Relaxed structures from a DFT study of Er on Mg's site in MgF2 (P42/mnm)

They can include metastable forms and reference structures, such as a clean host or a free molecule. Learned potentials proposed many of the starting structures, and made any amorphous part.

A periodic cell (ErF52Mg25, charge +1), relaxed in r2SCAN with forces of up to 0.14 eV/Å left:
78
Lattice="9.2388 0 -3.0447 0 4.6194 -9.1341 4.6194 9.2388 0" pbc="T T T"
Mg 6.871 6.97 -10.626
F 10.167 8.307 -10.647
F 8.329 10.097 -10.638
Mg 11.466 11.474 -10.62
F 10.131 12.927 -10.646
F 8.294 5.554 -10.508
F 10.646 6.021 -9.155
F 12.443 12.461 -9.16
Mg 4.619 4.63 -9.132
F 5.995 6.039 -9.124
F 1.503 6.102 -9.136
F 7.827 7.834 -9.126
F 3.264 7.877 -9.136
Mg 9.249 9.188 -9.117
Mg 4.633 9.283 -9.147
F 10.611 10.61 -9.101
F 5.982 10.735 -9.137
F 7.78 12.506 -9.141
Mg 9.241 4.616 -8.999
F 12.957 10.176 -7.667
F 5.513 3.707 -7.621
F 3.707 5.539 -7.612
F 8.312 5.525 -7.557
Mg 6.922 6.935 -7.599
Mg 2.397 6.998 -7.578
F 10.154 8.307 -7.596
F 5.548 8.364 -7.641
F 8.335 10.121 -7.622
F 3.702 10.166 -7.625
Mg 6.993 11.518 -7.588
Mg 11.535 11.555 -7.617
F 0.943 3.686 -7.476
F 3.243 3.214 -6.079
F 7.812 3.224 -6.092
Mg 4.621 4.63 -6.093
F 6.014 6.024 -6.091
F 10.619 5.988 -6.121
F 7.851 7.831 -6.086
F 3.244 7.87 -6.057
Mg 9.242 9.227 -6.085
Mg 4.643 9.261 -6.129
F 6.049 10.637 -6.087
F 10.616 10.646 -6.1
Mg 9.22 4.597 -6.048
F 12.915 10.175 -4.716
Mg 2.329 2.302 -4.562
Mg 6.868 2.343 -4.593
F 5.526 3.738 -4.555
F 10.162 3.69 -4.554
F 3.709 5.551 -4.583
Mg 2.312 6.929 -4.567
Mg 6.943 6.921 -4.578
Mg 11.466 6.858 -4.601
F 5.554 8.332 -4.623
F 10.156 8.318 -4.566
F 8.352 10.151 -4.556
F 0.907 3.679 -4.51
F 8.315 5.492 -4.534
Mg 4.626 9.239 -3.179
F 3.251 3.247 -3.077
Mg 4.611 4.672 -3.061
F 6.033 6.027 -3.051
F 7.866 7.82 -3.053
Er 9.232 0.01 -3.044
F 6.09 1.346 -3.038
F 1.422 1.395 -3.018
F 7.886 3.113 -3.042
Mg 9.232 4.572 -3.031
F 10.6 5.979 -3.042
F 3.22 7.834 -3.023
F 12.359 7.756 -3.042
Mg 9.244 9.226 -3.046
F 5.563 8.307 -1.657
Mg 2.398 2.382 -1.557
Mg 6.989 6.889 -1.55
F 3.736 0.931 -1.534
F 5.532 3.76 -1.544
F 3.696 5.55 -1.529

A periodic cell (ErF52Mg25, charge -1), relaxed in r2SCAN with forces of up to 0.14 eV/Å left:
78
Lattice="9.2388 0 -3.0447 0 4.6194 -9.1341 4.6194 9.2388 0" pbc="T T T"
F 8.241 10.003 -10.76
F 10.196 13.001 -10.703
F 8.376 5.547 -10.56
Mg 6.92 6.9 -10.638
F 10.165 8.384 -10.597
Mg 11.51 11.543 -10.625
F 10.644 6.004 -9.152
Mg 4.654 9.265 -9.156
F 8.498 11.825 -9.153
Mg 4.432 4.532 -9.124
F 6.003 5.987 -9.122
F 1.328 6.374 -9.144
F 7.809 7.834 -9.118
F 3.244 7.917 -9.143
Mg 9.154 9.333 -9.123
F 6.054 10.601 -9.142
F 10.716 10.555 -9.112
F 12.333 12.525 -9.079
Er 4.997 13.705 -9.135
Mg 9.162 4.639 -8.999
F 12.966 10.235 -7.68
Mg 7.043 11.636 -7.681
Mg 6.883 6.928 -7.6
Mg 11.509 6.945 -7.636
Mg 2.361 7.037 -7.58
F 5.506 8.324 -7.622
F 10.097 8.313 -7.634
F 3.72 10.179 -7.636
Mg 11.487 11.572 -7.602
F 5.528 3.763 -7.539
F 8.303 5.558 -7.534
F 3.789 5.687 -7.542
F 8.259 10.044 -7.497
F 5.314 12.704 -7.252
F 7.833 3.222 -6.084
F 3.243 3.257 -6.056
Mg 9.22 4.629 -6.055
Mg 4.62 4.669 -6.067
F 10.617 6.023 -6.109
F 7.841 7.804 -6.058
F 12.34 7.903 -6.145
Mg 9.235 9.194 -6.071
Mg 4.645 9.293 -6.135
F 6.088 10.601 -6.074
F 10.643 10.612 -6.089
F 6.03 6.033 -6.044
F 3.216 7.91 -6.048
F 13 10.166 -4.677
Mg 2.316 2.31 -4.591
Mg 6.943 2.3 -4.577
F 5.549 3.712 -4.571
F 10.199 3.764 -4.603
Mg 11.528 6.904 -4.594
F 5.52 8.338 -4.63
F 10.157 8.315 -4.558
F 8.361 10.162 -4.557
F 0.89 3.71 -4.504
F 8.333 5.511 -4.547
F 3.718 5.58 -4.546
Mg 6.935 6.93 -4.534
Mg 4.562 9.269 -3.189
F 6.075 1.382 -3.073
F 7.881 3.146 -3.059
F 3.236 3.272 -3.103
Mg 4.665 4.644 -3.059
F 6.077 5.98 -3.059
F 12.454 7.742 -3.058
F 7.881 7.855 -3.064
F 1.423 1.399 -3.039
Mg 9.256 4.565 -3.044
F 10.623 6.008 -3.043
Mg 9.267 9.262 -3.045
F 5.339 8.097 -1.892
F 3.806 1.043 -1.583
Mg 2.388 2.394 -1.568
F 3.713 5.535 -1.555
F 5.523 3.687 -1.544
Mg 7.047 6.993 -1.459

A periodic cell (ErF52Mg25, atomic moments summing to 0.6 μB), relaxed in r2SCAN with forces of up to 0.17 eV/Å left:
78
Lattice="9.2388 0 -3.0447 0 4.6194 -9.1341 4.6194 9.2388 0" pbc="T T T"
Mg 6.925 6.924 -10.639
F 10.169 8.328 -10.632
F 8.332 10.137 -10.641
Mg 11.487 11.49 -10.619
F 10.143 12.935 -10.646
F 8.31 5.541 -10.374
Mg 4.647 9.264 -9.158
Er 0.012 4.62 -9.128
Mg 4.625 4.631 -9.13
F 5.992 6.042 -9.115
F 10.664 6.035 -9.119
F 1.531 6.117 -9.135
F 3.271 7.877 -9.136
F 7.824 7.854 -9.115
Mg 9.228 9.22 -9.116
F 6.038 10.647 -9.14
F 10.614 10.617 -9.104
F 12.435 12.445 -9.119
F 7.858 12.465 -9.136
Mg 9.243 4.617 -8.966
F 12.955 10.167 -7.702
F 5.53 3.714 -7.616
F 3.725 5.544 -7.597
Mg 6.928 6.932 -7.604
Mg 2.382 6.987 -7.58
F 5.543 8.342 -7.637
F 10.153 8.32 -7.605
F 8.327 10.144 -7.607
F 3.704 10.153 -7.634
Mg 11.536 11.548 -7.603
Mg 6.954 11.558 -7.603
F 8.322 5.531 -7.519
F 0.942 3.696 -7.329
F 3.268 3.207 -6.078
F 7.818 3.234 -6.092
Mg 4.638 4.621 -6.088
F 6.026 6.021 -6.088
F 10.629 5.991 -6.112
F 7.853 7.834 -6.091
F 3.249 7.864 -6.068
Mg 9.241 9.235 -6.09
Mg 4.647 9.259 -6.149
F 6.061 10.62 -6.087
F 10.612 10.648 -6.1
Mg 9.232 4.596 -6.03
F 12.938 10.157 -4.851
F 5.557 8.323 -4.662
Mg 2.343 2.308 -4.576
Mg 6.926 2.297 -4.574
F 5.552 3.712 -4.572
F 3.726 5.537 -4.574
Mg 2.32 6.928 -4.567
Mg 6.951 6.923 -4.575
Mg 11.496 6.866 -4.599
F 10.154 8.311 -4.582
F 8.348 10.141 -4.563
F 0.924 3.689 -4.478
F 10.174 3.703 -4.545
F 8.335 5.513 -4.541
Mg 4.637 9.239 -3.217
F 1.443 1.411 -3.06
F 3.265 3.237 -3.074
Mg 4.65 4.636 -3.063
F 6.054 6.002 -3.064
F 3.215 7.82 -3.059
F 7.887 7.813 -3.064
F 6.019 1.39 -3.043
F 7.841 3.208 -3.039
Mg 9.231 4.591 -3.02
F 10.608 5.979 -3.041
F 12.347 7.737 -3.044
Mg 9.252 9.224 -3.049
F 5.566 8.316 -1.805
Mg 2.392 2.365 -1.558
F 3.735 0.92 -1.534
F 5.546 3.719 -1.538
F 3.71 5.527 -1.546
Mg 6.953 6.932 -1.539

A periodic cell (ErF128Mg63, charge +1), relaxed in r2SCAN:
192
Lattice="-9.2388 -9.2388 0 9.2388 -9.2388 0 0 -9.2388 12.1788" pbc="T T T"
Er -0.005 -18.47 0.001
F -1.347 -15.354 0
Mg 0.01 -13.866 0
F -3.225 -12.467 0
F 1.407 -12.476 -0.001
F 7.749 -10.724 0
F -6.097 -10.589 0
F -1.401 -10.646 0
F 3.229 -10.65 0
Mg -4.614 -9.231 0
Mg 0.001 -9.24 0
Mg 4.616 -9.249 0
F 6.103 -7.893 -0.001
F -7.748 -7.755 -0.001
F -3.228 -7.83 0
F 1.402 -7.834 0
F -5.996 -6.001 0
F -1.405 -6.004 0
F 3.226 -6.012 0
Mg -4.619 -4.62 0
Mg -0.007 -4.614 0
Mg 4.618 -4.618 0
F -3.241 -3.24 0
F 1.351 -3.131 -0.001
F -3.715 -14.765 1.509
F 0.917 -14.784 1.524
F -5.525 -12.952 1.511
F -0.923 -12.98 1.511
F 3.714 -12.956 1.531
Mg -2.311 -11.555 1.517
Mg 2.31 -11.555 1.519
F -3.73 -10.163 1.512
F 0.914 -10.155 1.509
F 5.536 -10.157 1.524
F -5.536 -8.323 1.524
F -0.913 -8.325 1.509
F 3.732 -8.316 1.512
Mg -2.309 -6.924 1.52
Mg 2.312 -6.924 1.518
F -3.713 -5.523 1.531
F 0.924 -5.5 1.512
F -0.916 -3.696 1.524
Mg -2.352 -16.131 1.56
Mg 2.379 -16.104 1.566
Mg -6.888 -11.583 1.559
Mg 6.86 -11.615 1.567
F -0.939 -17.544 1.684
F -8.303 -10.171 1.674
F 1.401 -17.081 3.036
Mg -0.003 -13.86 3.05
F -3.223 -12.464 3.034
F 1.4 -12.47 3.034
F -1.4 -10.644 3.029
F 3.226 -10.643 3.034
F 7.839 -10.639 3.036
Mg 0 -9.239 3.018
F -3.225 -7.836 3.033
F 1.401 -7.835 3.029
F -1.399 -6.008 3.034
F 3.224 -6.015 3.034
F -3.231 -17.069 3.058
F -1.412 -15.253 3.058
F 3.231 -15.25 3.087
Mg -4.619 -13.858 3.052
Mg 4.62 -13.86 3.065
F -7.828 -12.463 3.058
F 6.009 -12.469 3.087
F -6.009 -10.647 3.058
Mg -4.612 -9.241 3.05
Mg 4.613 -9.238 3.05
Mg 0.004 -4.619 3.05
Mg 0.001 -18.48 3.199
F 0.914 -10.154 4.529
F -0.913 -8.325 4.529
F 0.918 -19.397 4.637
F -0.918 -17.562 4.636
F 3.701 -17.575 4.564
Mg -2.32 -16.16 4.593
Mg 2.307 -16.174 4.594
F -3.711 -14.767 4.563
F 0.904 -14.783 4.565
F 5.531 -14.769 4.574
F -5.527 -12.95 4.564
F -0.909 -12.949 4.565
F 3.709 -12.95 4.574
F 8.337 -12.935 4.565
Mg -6.918 -11.558 4.593
Mg -2.311 -11.553 4.555
Mg 2.311 -11.554 4.555
Mg 6.933 -11.545 4.594
F -3.705 -10.149 4.565
F 5.54 -10.143 4.564
F 3.707 -8.33 4.566
Mg -2.311 -6.926 4.554
Mg 2.312 -6.927 4.555
F 0.911 -5.53 4.565
Mg 0.001 -9.24 6.021
F -1.397 -19.875 6.107
F -3.226 -17.075 6.105
F 1.397 -17.082 6.107
F -6.019 -15.259 6.079
F -1.402 -15.253 6.103
F 3.219 -15.259 6.1
Mg -4.619 -13.859 6.086
Mg 0.001 -13.859 6.089
Mg 4.62 -13.859 6.092
F -7.834 -12.467 6.104
F -3.218 -12.459 6.078
F 1.404 -12.466 6.075
F 6.02 -12.459 6.1
F -6.012 -10.644 6.104
F -1.396 -10.636 6.071
F 3.227 -10.643 6.074
Mg -4.619 -9.24 6.089
Mg 4.62 -9.24 6.089
F -3.226 -7.836 6.074
F 1.398 -7.844 6.071
F -1.403 -6.013 6.074
Mg 0.001 -4.62 6.089
Mg 0 -18.478 6.157
F 0.919 -10.156 7.541
F -0.916 -8.322 7.542
F -0.909 -22.188 7.613
Mg -2.311 -20.792 7.624
Mg 2.312 -20.792 7.624
F -3.706 -19.389 7.613
F 0.914 -19.393 7.649
F -5.538 -17.575 7.614
F -0.913 -17.564 7.65
F 3.706 -17.57 7.612
Mg -6.931 -16.173 7.584
Mg -2.31 -16.165 7.624
Mg 2.312 -16.165 7.624
Mg 6.919 -16.16 7.585
F -8.336 -14.783 7.613
F -3.708 -14.768 7.604
F 0.911 -14.769 7.614
F 5.527 -14.768 7.615
F 3.712 -12.951 7.615
F -5.53 -12.949 7.605
F -0.903 -12.936 7.613
Mg 2.321 -11.558 7.586
Mg -2.306 -11.544 7.584
F -3.699 -10.143 7.614
Mg 0.002 -9.24 8.979
Mg -0.003 -23.099 9.128
F -3.223 -21.704 9.144
F 1.4 -21.709 9.144
F -1.4 -19.883 9.15
F 3.226 -19.882 9.145
Mg -4.612 -18.48 9.128
Mg 4.613 -18.477 9.128
F -7.838 -17.08 9.142
F -3.225 -17.075 9.145
F 1.402 -17.075 9.15
F 6.008 -17.069 9.119
F 3.224 -15.254 9.145
F 7.827 -15.253 9.12
F -6.008 -15.249 9.091
F -1.399 -15.248 9.145
Mg -4.618 -13.859 9.114
Mg 0.004 -13.858 9.129
Mg 4.62 -13.859 9.127
F -3.23 -12.468 9.091
F 1.411 -12.462 9.121
F -1.399 -10.638 9.142
F 3.229 -10.647 9.121
Mg 0.001 -18.479 9.16
F 8.3 -17.543 10.495
F 0.936 -10.171 10.503
F 3.715 -22.195 10.647
Mg -6.859 -16.104 10.611
Mg 6.886 -16.132 10.618
F -3.713 -14.762 10.647
Mg -2.378 -11.615 10.611
Mg 2.351 -11.584 10.62
F 0.917 -24.022 10.653
F -0.923 -22.219 10.668
Mg -2.311 -20.795 10.661
Mg 2.31 -20.794 10.659
F -3.729 -19.401 10.666
F 0.914 -19.394 10.669
F 5.538 -19.395 10.653
F -5.534 -17.561 10.654
F -0.912 -17.564 10.669
F 3.732 -17.555 10.667
Mg -2.309 -16.164 10.659
Mg 2.312 -16.163 10.661
F 5.524 -14.765 10.67
F 0.924 -14.74 10.667
F 3.715 -12.952 10.668
F -0.916 -12.935 10.655

A periodic cell (ErF52Mg25, charge +1), relaxed in HSE06:
78
Lattice="9.2388 0 -3.0447 0 4.6194 -9.1341 4.6194 9.2388 0" pbc="T T T"
Mg 6.868 6.972 -10.622
F 10.167 8.309 -10.645
F 8.329 10.095 -10.638
Mg 11.461 11.471 -10.62
F 10.127 12.926 -10.642
F 8.289 5.56 -10.486
F 10.648 6.023 -9.152
F 12.439 12.459 -9.156
Mg 4.617 4.633 -9.132
F 5.989 6.044 -9.121
F 1.517 6.114 -9.137
F 7.823 7.839 -9.123
F 3.268 7.884 -9.137
Mg 9.248 9.188 -9.116
Mg 4.634 9.287 -9.147
F 10.611 10.611 -9.102
F 5.983 10.739 -9.137
F 7.777 12.507 -9.14
Mg 9.24 4.616 -8.989
F 12.956 10.176 -7.67
F 5.51 3.709 -7.623
F 3.709 5.542 -7.61
F 8.312 5.526 -7.554
Mg 6.92 6.937 -7.598
Mg 2.401 7.004 -7.577
F 10.153 8.307 -7.597
F 5.546 8.367 -7.641
F 8.336 10.121 -7.622
F 3.701 10.165 -7.623
Mg 6.997 11.515 -7.584
Mg 11.532 11.556 -7.615
F 0.949 3.679 -7.45
F 3.248 3.211 -6.078
F 7.808 3.228 -6.094
Mg 4.622 4.631 -6.094
F 6.014 6.026 -6.091
F 10.619 5.987 -6.12
F 7.85 7.83 -6.086
F 3.244 7.87 -6.058
Mg 9.241 9.227 -6.085
Mg 4.645 9.262 -6.13
F 6.054 10.632 -6.085
F 10.612 10.648 -6.101
Mg 9.218 4.596 -6.048
F 12.911 10.181 -4.738
Mg 2.331 2.301 -4.563
Mg 6.864 2.345 -4.596
F 5.526 3.738 -4.555
F 10.162 3.691 -4.556
F 3.71 5.551 -4.582
Mg 2.312 6.929 -4.567
Mg 6.944 6.92 -4.579
Mg 11.462 6.853 -4.601
F 5.553 8.332 -4.625
F 10.155 8.316 -4.569
F 8.354 10.149 -4.555
F 0.907 3.68 -4.507
F 8.316 5.489 -4.536
Mg 4.626 9.239 -3.189
F 3.252 3.247 -3.076
Mg 4.613 4.672 -3.062
F 6.037 6.022 -3.054
F 7.872 7.815 -3.056
Er 9.235 0.008 -3.044
F 6.092 1.346 -3.038
F 1.426 1.396 -3.022
F 7.885 3.111 -3.041
Mg 9.23 4.57 -3.031
F 10.596 5.973 -3.041
F 12.347 7.744 -3.042
F 3.217 7.832 -3.026
Mg 9.247 9.223 -3.046
F 5.57 8.3 -1.682
Mg 2.403 2.385 -1.558
Mg 6.993 6.887 -1.554
F 3.738 0.932 -1.537
F 5.533 3.762 -1.543
F 3.696 5.548 -1.531

A periodic cell (ErF52Mg25, charge -1), relaxed in HSE06 with forces of up to 0.13 eV/Å left:
78
Lattice="9.2388 0 -3.0447 0 4.6194 -9.1341 4.6194 9.2388 0" pbc="T T T"
F 8.243 10.002 -10.758
F 10.189 13.001 -10.696
F 8.376 5.547 -10.551
Mg 6.92 6.892 -10.633
F 10.167 8.386 -10.592
Mg 11.507 11.544 -10.631
F 10.648 6.008 -9.152
Mg 4.655 9.267 -9.16
F 8.506 11.821 -9.154
Mg 4.406 4.529 -9.125
F 5.996 5.987 -9.12
F 1.327 6.385 -9.143
F 7.805 7.836 -9.117
F 3.251 7.921 -9.143
Mg 9.154 9.331 -9.122
F 6.052 10.6 -9.141
F 10.717 10.555 -9.116
F 12.328 12.524 -9.081
Er 4.995 13.703 -9.134
Mg 9.16 4.64 -8.998
F 12.968 10.237 -7.685
Mg 7.054 11.647 -7.691
Mg 6.878 6.926 -7.603
Mg 11.511 6.943 -7.634
Mg 2.365 7.04 -7.583
F 5.504 8.325 -7.624
F 10.096 8.312 -7.633
F 3.721 10.179 -7.636
Mg 11.483 11.574 -7.604
F 5.522 3.764 -7.548
F 8.306 5.561 -7.534
F 3.782 5.683 -7.541
F 8.261 10.041 -7.498
F 5.319 12.702 -7.24
F 7.827 3.225 -6.086
F 3.242 3.255 -6.056
Mg 9.217 4.629 -6.052
Mg 4.62 4.666 -6.07
F 10.619 6.023 -6.107
F 7.839 7.801 -6.06
F 3.216 7.911 -6.05
F 12.336 7.902 -6.146
Mg 9.235 9.194 -6.069
Mg 4.649 9.296 -6.138
F 6.098 10.6 -6.08
F 10.642 10.615 -6.091
F 6.033 6.031 -6.044
F 13.002 10.167 -4.688
Mg 2.315 2.309 -4.593
Mg 6.944 2.296 -4.578
F 5.546 3.709 -4.57
F 10.198 3.766 -4.603
Mg 11.528 6.903 -4.59
F 5.518 8.34 -4.635
F 10.155 8.315 -4.558
F 8.364 10.162 -4.555
F 0.886 3.711 -4.499
F 8.335 5.511 -4.545
F 3.722 5.578 -4.548
Mg 6.934 6.931 -4.532
Mg 4.561 9.27 -3.194
F 6.081 1.378 -3.072
F 7.88 3.14 -3.057
F 3.236 3.272 -3.103
Mg 4.669 4.647 -3.059
F 6.087 5.977 -3.054
F 12.448 7.742 -3.058
F 7.881 7.854 -3.063
F 1.429 1.401 -3.037
Mg 9.256 4.561 -3.041
F 10.62 6.003 -3.043
Mg 9.267 9.26 -3.042
F 5.34 8.098 -1.899
F 3.804 1.043 -1.585
Mg 2.392 2.398 -1.565
F 3.715 5.534 -1.557
F 5.524 3.684 -1.545
Mg 7.054 7.004 -1.449

A periodic cell (ErF52Mg25, net moment 1 μB), relaxed in HSE06 with forces of up to 0.18 eV/Å left:
78
Lattice="9.2388 0 -3.0447 0 4.6194 -9.1341 4.6194 9.2388 0" pbc="T T T"
Mg 6.921 6.926 -10.639
F 10.163 8.325 -10.631
F 8.335 10.134 -10.641
Mg 11.481 11.484 -10.62
F 10.144 12.937 -10.643
F 8.304 5.545 -10.356
Mg 4.652 9.269 -9.159
Er 0.011 4.619 -9.126
Mg 4.623 4.634 -9.131
F 5.989 6.046 -9.114
F 10.667 6.039 -9.12
F 1.546 6.13 -9.134
F 3.275 7.885 -9.136
F 7.818 7.855 -9.115
Mg 9.224 9.218 -9.114
F 10.611 10.616 -9.105
F 6.042 10.651 -9.14
F 12.432 12.442 -9.121
F 7.855 12.467 -9.136
Mg 9.243 4.616 -8.956
F 12.954 10.169 -7.707
F 5.529 3.719 -7.619
F 3.724 5.544 -7.597
Mg 6.926 6.933 -7.603
Mg 2.387 6.995 -7.578
F 5.541 8.344 -7.638
F 10.15 8.319 -7.604
F 8.329 10.141 -7.606
F 3.709 10.157 -7.635
Mg 11.533 11.549 -7.605
Mg 6.958 11.556 -7.603
F 8.32 5.532 -7.515
F 0.949 3.691 -7.309
Mg 4.649 9.262 -6.15
F 3.27 3.203 -6.076
F 7.814 3.234 -6.093
Mg 4.638 4.62 -6.089
F 6.027 6.021 -6.088
F 10.629 5.988 -6.112
F 7.852 7.834 -6.091
F 3.25 7.867 -6.067
Mg 9.24 9.235 -6.09
F 6.065 10.621 -6.086
F 10.609 10.652 -6.103
Mg 9.229 4.594 -6.029
F 12.931 10.162 -4.87
F 5.559 8.322 -4.665
Mg 2.345 2.306 -4.575
Mg 6.921 2.298 -4.576
F 5.55 3.714 -4.573
F 3.729 5.536 -4.575
Mg 2.32 6.928 -4.567
Mg 6.953 6.921 -4.576
Mg 11.491 6.86 -4.6
F 10.155 8.312 -4.582
F 8.349 10.136 -4.56
F 0.924 3.687 -4.472
F 10.17 3.699 -4.545
F 8.338 5.511 -4.541
Mg 4.636 9.239 -3.226
F 1.446 1.413 -3.057
F 3.267 3.239 -3.074
Mg 4.654 4.637 -3.064
F 6.06 6.001 -3.063
F 3.212 7.817 -3.058
F 7.889 7.81 -3.065
F 6.024 1.388 -3.042
F 7.837 3.204 -3.039
Mg 9.227 4.586 -3.019
F 10.604 5.97 -3.042
F 12.332 7.726 -3.045
Mg 9.255 9.222 -3.048
F 5.573 8.312 -1.823
Mg 2.398 2.371 -1.558
F 3.734 0.919 -1.536
F 5.543 3.721 -1.538
F 3.715 5.53 -1.548
Mg 6.957 6.93 -1.539

A periodic cell (ErF52Mg25, charge +1), relaxed in DD-RSH-CAM:
78
Lattice="9.2388 0 -3.0447 0 4.6194 -9.1341 4.6194 9.2388 0" pbc="T T T"
Mg 6.868 6.976 -10.617
F 10.161 8.316 -10.645
F 8.336 10.093 -10.64
Mg 11.461 11.47 -10.62
F 10.122 12.932 -10.643
F 8.293 5.557 -10.479
F 12.432 12.45 -9.152
Mg 4.619 4.635 -9.132
F 10.655 6.03 -9.149
F 1.524 6.124 -9.137
F 5.995 6.051 -9.121
F 7.816 7.838 -9.121
F 3.263 7.88 -9.138
Mg 9.246 9.191 -9.115
Mg 4.631 9.284 -9.146
F 10.617 10.617 -9.106
F 5.993 10.739 -9.138
F 7.773 12.496 -9.14
Mg 9.239 4.616 -8.985
F 12.961 10.166 -7.671
F 5.504 3.716 -7.623
F 3.715 5.539 -7.611
F 8.322 5.519 -7.553
Mg 6.92 6.937 -7.598
Mg 2.401 7.005 -7.579
F 10.147 8.314 -7.599
F 5.537 8.372 -7.639
F 8.343 10.117 -7.619
F 3.707 10.158 -7.623
Mg 6.998 11.51 -7.579
Mg 11.53 11.553 -7.615
F 0.945 3.682 -7.442
F 3.245 3.204 -6.078
F 7.801 3.224 -6.096
Mg 4.621 4.633 -6.094
F 6.021 6.031 -6.092
F 10.626 5.995 -6.115
F 7.843 7.825 -6.085
F 3.237 7.862 -6.063
Mg 9.242 9.224 -6.085
Mg 4.644 9.261 -6.131
F 6.061 10.635 -6.083
F 10.616 10.654 -6.101
Mg 9.219 4.596 -6.047
F 12.915 10.178 -4.745
Mg 2.334 2.304 -4.564
Mg 6.863 2.349 -4.601
F 5.52 3.741 -4.558
F 10.157 3.698 -4.556
F 3.715 5.544 -4.579
Mg 2.312 6.929 -4.567
Mg 6.943 6.92 -4.58
Mg 11.463 6.852 -4.6
F 5.543 8.338 -4.626
F 10.148 8.318 -4.568
F 8.36 10.142 -4.555
F 0.902 3.691 -4.506
F 8.325 5.484 -4.537
Mg 4.626 9.24 -3.194
F 3.246 3.24 -3.072
Mg 4.615 4.668 -3.063
F 6.045 6.022 -3.056
F 7.866 7.807 -3.056
Er 9.236 0.007 -3.044
F 1.432 1.405 -3.026
F 6.095 1.358 -3.039
F 7.874 3.112 -3.041
Mg 9.233 4.572 -3.031
F 10.601 5.977 -3.04
F 12.339 7.735 -3.042
F 3.209 7.826 -3.03
Mg 9.244 9.222 -3.046
F 5.566 8.303 -1.691
Mg 2.403 2.386 -1.558
Mg 6.993 6.883 -1.559
F 3.743 0.926 -1.536
F 5.526 3.764 -1.54
F 3.702 5.541 -1.532

A periodic cell (ErF52Mg25, charge -1), relaxed in DD-RSH-CAM:
78
Lattice="9.2388 0 -3.0447 0 4.6194 -9.1341 4.6194 9.2388 0" pbc="T T T"
F 8.269 10.001 -10.756
F 10.171 12.99 -10.701
Mg 6.917 6.903 -10.63
F 10.171 8.39 -10.6
Mg 11.503 11.539 -10.631
F 8.371 5.55 -10.534
Mg 4.657 9.261 -9.157
F 8.478 11.811 -9.153
Mg 4.394 4.512 -9.126
F 6.011 6.014 -9.118
F 10.649 6.028 -9.141
F 1.357 6.393 -9.142
F 7.801 7.837 -9.115
F 3.259 7.913 -9.145
Mg 9.166 9.322 -9.122
F 6.06 10.582 -9.143
F 10.705 10.575 -9.117
F 12.324 12.508 -9.077
Er 4.993 13.713 -9.135
Mg 9.153 4.639 -8.988
F 12.959 10.217 -7.684
Mg 7.05 11.628 -7.685
F 5.505 3.76 -7.55
Mg 6.881 6.931 -7.601
Mg 11.513 6.944 -7.632
Mg 2.373 7.041 -7.579
F 5.505 8.336 -7.617
F 10.104 8.323 -7.625
F 3.725 10.168 -7.632
Mg 11.48 11.575 -7.604
F 8.307 5.552 -7.53
F 3.789 5.677 -7.532
F 8.283 10.038 -7.501
F 5.31 12.73 -7.223
F 3.242 3.24 -6.056
F 7.814 3.225 -6.087
Mg 9.219 4.628 -6.051
Mg 4.622 4.665 -6.072
F 10.623 6.026 -6.102
F 7.834 7.801 -6.059
F 3.214 7.902 -6.053
F 12.34 7.879 -6.147
Mg 9.235 9.196 -6.07
Mg 4.65 9.296 -6.135
F 6.092 10.612 -6.07
F 10.644 10.629 -6.089
F 6.038 6.036 -6.048
F 12.998 10.17 -4.705
Mg 2.319 2.313 -4.59
Mg 6.939 2.303 -4.579
F 5.541 3.72 -4.567
F 10.189 3.767 -4.601
F 3.726 5.565 -4.552
Mg 11.526 6.899 -4.592
F 10.153 8.321 -4.561
F 5.512 8.35 -4.638
F 8.37 10.151 -4.555
F 0.879 3.722 -4.496
F 8.341 5.502 -4.548
Mg 6.935 6.93 -4.538
Mg 4.558 9.268 -3.2
F 6.087 1.383 -3.071
F 7.876 3.139 -3.059
F 3.233 3.268 -3.098
Mg 4.667 4.651 -3.06
F 6.084 5.986 -3.066
F 12.439 7.728 -3.056
F 7.877 7.84 -3.066
F 1.432 1.42 -3.046
Mg 9.257 4.563 -3.043
F 10.629 6.003 -3.047
Mg 9.267 9.259 -3.044
F 5.333 8.122 -1.915
F 3.811 1.037 -1.595
Mg 2.398 2.399 -1.569
F 3.721 5.527 -1.554
F 5.522 3.698 -1.55
Mg 7.052 6.986 -1.454
